Ba2PdO2F2 in I4/mmm / GGA-PBE / V/N: 17.8 Å3/atom; vs observed: volume 17.19 Å³/atom (diffraction)
MnReI6 in P-31m / r2SCAN+U+rVV10 / magnetic moment: 0.00 μB/atom
Si₃O₆N₂ in Fmm2 / r²SCAN / ΔH_f: -2.46 eV atom⁻¹
TlVMoBr₆ in Cm / r2SCAN+U+rVV10 / calculated VBM–CBM gap: 2.17 eV
LiMo₂F₇ in C2/m / r2SCAN+U / magnetic moment: 0.60 μB/atom
MgVICl₃ in P2/m / r2SCAN+U / crystallographic density D_x: 3.29 g/cm3 / decomposition energy ΔE_d (compound minus competing phases): 71 meV per atom
LiCu3HfSe4 in P-43m / r²SCAN / V/N: 21.6 Å3/atom
lead iron tantalate in Amm2, transition: Néel / r2SCAN+U fit to orders, Monte Carlo / Néel temperature T_N from a fit to the energies of magnetic orderings: 448 K; vs observed: PbFe0.5Ta0.5O3 (alloy): Néel temperature 180 K (strongly sample dependent, magnetic susceptibility)
Ag₂BaGeS₄ in I-42m, temperature: 300, doping: 20 / r2SCAN's bands with HSE06's correction to the gap (with spin-orbit coupling) / calculated band gap (+) or band overlap (−) with spin–orbit coupling: 1.64 eV
BaSr₂Cl₆ in P-3m1 / r2SCAN+rVV10 / calculated VBM–CBM gap: 5.81 eV
RuMoBr₆ in P4₂/m / r2SCAN+rVV10 / crystallographic density D_x: 5.05 g/cm3 / E_coh per atom: 3.27 eV atom⁻¹ / density of states at the Fermi level: 0.274 per eV per atom
NaCdAs in Pnma / GGA-PBE / magnetic moment: 0.00 μB/atom
LiNbN₂ in Pnma / derived from the RPA on formation and cohesion (on PBEsol's orbitals) / random-phase approximation (RPA) formation energy E_f normalized per N atom: -1.85 eV
Mn2Ga2Se5 in P-3m1 / r2SCAN+rVV10 / ΔH_f: -0.79 eV atom⁻¹
GaCrWO₆ in P4₂nm / r2SCAN+U / magnetic moment: 0.00 μB/atom
cinnabar-type mercuric telluride / a Pourbaix diagram (r2SCAN, with tabulated energies of ions and oxides) / maximum fraction of atoms other than O and H dissolved or released as gas at pH 7 between −0.7 and 0.7 V: 50 % / Pilling–Bedworth ratio for the O-containing solids formed at the material's least stable point from −0.7 to 0.7 V at pH 7: 0.0 / worst-case Pourbaix instability (pH = 7, E = −0.7 to 0.7 V): 0.41 eV atom⁻¹
TiMnGa in Imma / r²SCAN / crystallographic density D_x: 6.38 g/cm3 / E_coh per atom: 3.92 eV atom⁻¹ / density of states at the Fermi level: 0.82 per eV per atom
Y₃TiBi₅ in P6₃/mcm / r²SCAN / magnetic moment: 0.00 μB/atom
SrCaCo₄As₄ in P4/mmm / r²SCAN / bulk modulus B: 80 GPa
Ba₅Sn₃ in I4/mcm, treated as non-magnetic / r²SCAN / V/N: 44.1 Å3/atom; vs observed: Ba5Sn3 (I4/mcm): volume 42.66 Å³/atom (diffraction)
LiNi₂F₅ in I4₁/amd / r2SCAN+U / V/N: 12.5 Å3/atom
TlAgW₂O₈ in P2 / r²SCAN / V/N: 12.9 Å3/atom
K4BeP2 in R-3m / HSEsol / magnetic moment: 0.00 μB/atom
BiFeO₄ in P2₁2₁2 / r2SCAN+U / largest atomic magnetic moment: 3.94 μ_B / saturation magnetisation μ_0M_s: 0.00 T / E(lowest non-FM order) − E(FM): -114 meV per magnetic atom
NdMnZnGe2 in I-4m2 / r²SCAN / crystallographic density D_x: 7.21 g/cm3 / decomposition energy ΔE_d (compound minus competing phases): 3 meV per atom / density of states at the Fermi level: 0.32 per eV per atom
BeAl2Te4 in I-4 / HSEsol / calculated VBM–CBM gap: 2.31 eV
Sc₂Fe₃Co in P6₃/mmc / GGA-PBE / V/N: 14.1 Å3/atom
Y₂MgGeO₆ in P2₁/c / GGA-PBE / calculated VBM–CBM gap: 4.52 eV
MgHf₃Os₂Cu in I4mm / r²SCAN / magnetic moment: 0.00 μB/atom
ScRhBi in Pnma / HSE / calculated VBM–CBM gap: 0.00 eV
CsRbPoF6 in F-43m / r²SCAN / V/N: 21.7 Å3/atom
Zn₂Mn₃O₈ in R-3m / HSE / calculated minimum direct band gap: 2.74 eV